CdI2-type CoBr$_{2}$; r2SCAN+rVV10; volume 24.3 Å³ per atom
ordered Hf$_{0.25}$Ti$_{0.75}$Si (Pmc2$_{1}$, #26); PW91 (remark: doubtful: it includes the strain energy of another functional's geometry); energy relative to the Pm order with 30% unlike pairs 6.905 meV/atom
ZnHg$_{2}$Be$_{3}$Te$_{6}$ (P3m1, #156); HSE06; computed band gap 1.36 eV
Au (Fm$\bar{3}$m, #225); PBEsol; volume 17.0 Å³ per atom [experiment: volume 16.88 Å³/atom (293 K, diffraction)]
Al$_{3}$PAs$_{2}$ (P3m1, #156); MACE-MPA-0 (machine-learned potential); volume 22.4 Å³ per atom
orthorhombic HfCaO$_{3}$, biaxial ε$_{∥}$ = +0.5%, (100) plane; PBE (remark: doubtful: it includes the strain energy of another functional's geometry); energy relative to the unstrained cell -4.259 meV/atom
ordered MoS$_{0.5}$Te$_{1.5}$ (P3m1, #156), ordered P3m1 structure with 22% unlike-atom pairs; rev-vdW-DF2; volume 23.5 Å³ per atom
ordered Al$_{0.5}$In$_{0.5}$N (R$\bar{3}$m, #166); PBEsol (remark: without LO-TO splitting); top optical phonon 607 cm⁻¹
WTiO$_{5}$ (I4mm, #107), at 20 GPa; PBE; volume 14.7 Å³ per atom
TaSiC$_{2}$ (P3m1, #156); PET-OMat-S (machine-learned potential); bulk modulus 191 GPa
MnCoLi$_{2}$F$_{7}$ (C2/m, #12); PBE+U; lattice constant a 12.52 Å; lattice constant b 7.235 Å; lattice constant c 7.204 Å; β of the conventional cell 124.9 °
Sn$_{2}$Au$_{7}$Rb$_{4}$ (R$\bar{3}$m, #166), biaxial ε$_{∥}$ = +0.75%, (11$\bar{2}$0) plane; WC; density of states within about 0.4 eV of the Fermi level 0.227 states/eV per atom; energy relative to the unstrained cell 0.371 meV/atom; mean in-plane stress, positive in tension 0.294 GPa
AlScLa$_{2}$O$_{6}$ (R$\bar{3}$, #148); PBE; energy of formation -3.38 eV per atom
zinc-blende GaAs; GFN1-xTB (tight binding); shear modulus (Hill average) 29.85 GPa; Young's modulus (Hill average) 75.96 GPa; elastic constant C11 83.79 GPa; elastic constant C12 41.61 GPa; elastic constant C44 37.66 GPa; Poisson's ratio (Hill average) 0.273 [experiment: shear modulus 46.6 GPa, Young's modulus 124 GPa, C11 119.2 GPa (ZnS type, single crystal, adiabatic), C12 56.6 GPa (298 K), C44 59.4 GPa (zinc blende), Poisson's ratio 0.29 (sphalerite)]
half-Heusler BiNiY; PBEsol; longitudinal speed of sound in a polycrystal 4.250 km/s; transverse speed of sound in a polycrystal 2.465 km/s; elastic Debye temperature 291.8 K
Hg$_{2}$FeBa$_{2}$F$_{10}$ (C2/m, #12); r2SCAN; net moment 0.28 μB per atom